{"compound": "MgCo4O5", "space_group": "R3m", "method": "GGA-PBE", "largest single-site spin moment (m_max) [μB]": 2.486}
{"compound": "NaScTe2", "space_group": "I4/mcm, no. 140", "method": "LDA", "harmonic mean of the directional hole effective masses [m_e]": 0.527}
{"compound": "B3 TiC", "method": "vdW-DF-C09", "cell volume per atom [A^3/atom]": 13, "experiment": "TiC (Fm-3m): volume = 10.13 Å³/atom (diffraction)"}
{"compound": "B1 ZnO", "method": "r²SCAN", "calculated min. direct gap [eV]": 3.025, "experiment": "ZnO (wurtzite, P63mc): band gap = 3.4 eV (300 K)"}
{"compound": "SbAlPAs", "space_group": "Pmm2, no. 25", "method": "GGA-PBEsol", "formation enthalpy [eV atom⁻¹]": 0.0}
{"compound": "VRuSi", "space_group": "F-43m, no. 216", "method": "LDA", "remark": "without LO-TO splitting", "highest phonon wavenumber at q = 0 (without LO–TO splitting) [cm^-1]": 299}
{"compound": "SrPbTi2O6", "space_group": "Fm-3m", "system": "on the lattice of BaSrTi2O6", "method": "GGA-PBEsol", "mean distance to the closest neighbouring atom [Å]": 2.135, "⟨dNN⟩ (Pb site, 12-fold coordination) [Å]": 2.788}
{"compound": "MnS2", "space_group": "Pnma, no. 62", "method": "GGA-PBEsol", "unit-cell edge length a [Å]": 11.45, "lattice parameter b [Å]": 3.261, "lattice constant c [Å]": 5.021, "ρ [g/cm³]": 4.219, "mean distance to the closest neighbouring atom [Å]": 2.246, "minimum distance from S to its nearest neighbors [Å]": 2.219, "experiment": "MnS2 (hauerite, Pa-3): density = 3.46 g/cm³ (from specific gravity)"}
{"compound": "CrPdOSe", "space_group": "Cm, no. 8", "system": "sheared by +3.38% between the [010] and [100] axes", "method": "PET-OMat-S (machine-learned potential)", "remark": "doubtful: it relaxed to a cell whose proportions differ from the given one's by over 8%", "strain energy [meV per atom]": 2.028, "τ [GPa]": 0.985}
{"compound": "Co3Ga2Sn2", "space_group": "Cm, no. 8", "method": "SevenNet-l3i5 (machine-learned potential)", "remark": "without LO-TO splitting", "highest phonon wavenumber at q = 0 (without LO–TO splitting) [cm^-1]": 247}
{"compound": "PbBi2Te4", "system": "sheet", "method": "GGA-PBE", "calculated band gap [eV]": 1.0}
{"compound": "Pb6SSe2Te3", "space_group": "C2/m, no. 12", "method": "LDA", "remark": "doubtful", "average electron effective mass [m_e]": 0.12}
{"compound": "WNb3", "space_group": "P4/mmm, no. 123", "method": "GGA-PBEsol", "remark": "without LO-TO splitting", "highest phonon wavenumber at q = 0 (without LO–TO splitting) [cm^-1]": 244}
{"compound": "Co3Ge2Se2", "space_group": "R-3m, no. 166", "system": "-2.4% uniaxial deformation along [0001]", "method": "PET-OMat-S (machine-learned potential)", "cell volume per atom [A^3/atom]": 15}
{"compound": "HfZrTiO6", "space_group": "P3m1, no. 156", "method": "PBEsol+U", "harmonic mean of the directional hole effective masses [m_e]": 0.701}
{"compound": "spinel CdAl2O4", "space_group": "Fd-3m", "method": "MACE-MPA-0 (machine-learned potential)", "formation enthalpy [eV atom⁻¹]": -2.6, "experiment": "formation enthalpy = -2.838 eV/atom (298 K, Kubaschewski's thermochemical tables)"}
{"compound": "Nb3MoO6", "space_group": "R3, no. 146", "method": "rSCAN", "DOS within ~0.2 eV of EF [states/eV per atom]": 0.648}
{"compound": "NbReSn2S8", "space_group": "Pmm2, no. 25", "method": "PBE+D3(BJ)", "formation enthalpy [eV atom⁻¹]": -0.5}
{"compound": "Fe3Co2Ni7", "space_group": "P-4m2, no. 115", "method": "r²SCAN", "magnetic moment per atom [μB per atom]": 1.4}
{"compound": "Ga4SbAs3", "space_group": "P-43m, no. 215", "method": "PET-OMat-S (machine-learned potential)", "bulk modulus [GPa]": 54}
{"compound": "Mn3IrAl3Sn", "space_group": "P-6m2", "system": "-0.8% biaxial strain in the (0001) plane", "method": "LDA", "DOS within ~0.2 eV of EF [states/eV per atom]": 0.726, "spin polarization ratio near the Fermi energy [%]": 20.27, "largest single-site spin moment (m_max) [μB]": 1.749}
{"compound": "NaCrP2S7", "space_group": "C2, no. 5", "system": "(001) in-plane biaxial strain of +2.4%", "method": "PBE0", "largest single-site spin moment (m_max) [μB]": 3.022}
{"compound": "AgCuN", "space_group": "P-6m2, no. 187", "method": "PET-OMAD-S (machine-learned potential)", "lowest zone-centre optic mode frequency (negative when imaginary) [cm^-1]": 91.31}
{"compound": "Nb4CN3", "space_group": "P3m1, no. 156", "system": "(0001) in-plane biaxial strain of -2.25%", "method": "GGA-PBE", "unit-cell edge length a [Å]": 3.146, "lattice constant c [Å]": 12.17, "ρ [g/cm³]": 6.778, "mean distance to the closest neighbouring atom [Å]": 2.004, "minimum distance from Nb to its nearest neighbors [Å]": 1.975, "maximum first-shell Nb–neighbour separation r_max [Å]": 2.113}